crystal, symmetry, experiment, method, cell volume per atom [A^3/atom]
monoclinic BiSe2 (bismuth diselenide), "C2/m, #12", -, r2SCAN+D3(BJ), 27.8
tetragonal HfVAu4, "P4/mmm, #123", -, DFT (PBEsol), 17.0
Fe3In, P63/mmc, -, MACE-MPA-0 (machine-learned potential), 14.3
tetragonal Cs4TeHI, "I4mm, #107", -, PET-OMat-S (machine-learned potential), 49.5
triclinic ZnHgGe2P2As2, "P1, #1", -, HSE06 hybrid DFT, 22.5
orthorhombic CsHg2GaSe4, "I222, #23", -, r2SCAN meta-GGA, 33.0
monoclinic ordered InP0.5Sb0.5, "C2, #5", -, DFT (PBEsol), 29.7
cubic UBi (uranium monobismuthide), "Fm-3m, #225", volume 32.22 Å³/atom (diffraction), r2SCAN meta-GGA, 34.5
orthorhombic VCr, "Imma, #74", -, DFT (PBEsol), 11.9
monoclinic CuAgBiO3, "Pc, #7", -, r2SCAN meta-GGA, 14.1
orthorhombic Cd3Hg2SeTe4, "Imm2, #44", -, r2SCAN+D3(BJ), 33.4
tetragonal LaRuNiGa2, "P4/nmm, #129", -, r2SCAN meta-GGA, 18.2
BaSrAu4, Immm, -, DFT (PBEsol), 25.9
monoclinic Sn3GeS4Se4, "Pm, #6", -, PET-OMat-S+D3(BJ) (machine-learned potential), 23.5
triclinic Sc3AuO6, "P-1, #2", -, r2SCAN meta-GGA, 11.5
tetragonal Sc3Mo4, "I4/mmm, #139", -, r2SCAN meta-GGA, 18.7